formula; symmetry; theory; volume [Å³/atom]; expt.
Ir2Ta; No. 141; r2SCAN; 15; -
Al4Au2Sc; No. 62; r2SCAN; 18; -
Ti2CrCo; P4/mmm; r2SCAN; 14; -
SnAl5SrBa4; No. 187; r2SCAN; 32; -
Ba2Ca3Si4; C2/m; r2SCAN; 30; -
Ag8Ca3; No. 229; r2SCAN; 22; -
Zn15Cu4Mn; No. 123; r2SCAN; 13; -
UBa2Cs3S6; No. 12; r2SCAN+rVV10; 34; -
CaY2Ag2; P4/mbm; r2SCAN; 27; -
ScCuSb2S5; No. 36; r2SCAN+rVV10; 22; -
SrPdCuSb2; P4/nmm; r2SCAN; 23; -
ZnPtMg; No. 187; r2SCAN; 16; -
NiBaAtO6; No. 5; r2SCAN+U; 15; -
CuKP3O9; No. 1; r2SCAN; 15; -
MgRb3F6; No. 87; r2SCAN; 18; -
Ni2Zr4H9; No. 2; r2SCAN; 9; volume 8.79 Å³/atom (298 K, diffraction)